At the r²SCAN level, Ba2Mg2As2O (I4/mmm) shows a theoretical Eg (direct) of 0.768 eV. According to HSE06+D3, Cl3F (Cmc21) (at 2 GPa) has a theoretical Eg (direct) of 4.438 eV. According to RS-DDH, ScGaN2 (P2/m) (-2.4% isotropic strain within the (100) plane) has a theoretical Eg (direct) of 2.331 eV. At the HSE06 level, CsKMg2Sb2 (P4mm) shows a theoretical Eg (direct) of 1.697 eV. According to LDA, SiGe (P-6m2) has a theoretical Eg (direct) of 0.483 eV. At the PBEsol level, Sr4SnGeO8 (C2/m) shows a theoretical Eg (direct) of 2.836 eV. At the HSE06 level, CdZnSn2SbP3 (P1) (pressure: 8 GPa) shows a theoretical Eg (direct) of 1.252 eV. According to r²SCAN+D3(BJ), selenium (Se) (C2/m) (pressure: 1 GPa) has a theoretical Eg (direct) of 0.755 eV. When Se (P3221) at ambient pressure is measured, the smallest direct gap is 1.95 eV (at an unstated temperature).